Computed values

NiCo5Fe6 (space group Pmmm, orthorhombic), +1.6% uniaxial strain along [010]
functional: r2SCAN
magnetization M: 2.33 μB per atom

NiPtMnCo2Fe5 (space group Pm, monoclinic)
functional: PBEsol
magnetization M: 1.99 μB per atom

FePtSb (space group P-62m)
functional: PBEsol
magnetization M: 0.89 μB per atom

tetrataenite (FeNi), +1.5% biaxial strain in the (001) plane, other dimensions held
functional: PBEsol
magnetization M: 1.64 μB per atom
expt.: unstrained Fe0.5Ni0.5 (alloy, Fm-3m): saturation moment per atom = 1.69 μB (experimental value quoted from Swartzendruber et al.)

AlCoAg2 (space group Fm-3m, cubic)
functional: PBE
magnetization M: 0.35 μB per atom

EuNi2As2 (space group I4/mmm)
functional: r2SCAN
magnetization M: 1.37 μB per atom

NiCu2Se3 (space group P-6m2, hexagonal)
functional: PBE
magnetization M: 0.10 μB per atom

C14 Laves phase Fe2Nb (space group P63/mmc, hexagonal)
functional: r2SCAN
magnetization M: 1.43 μB per atom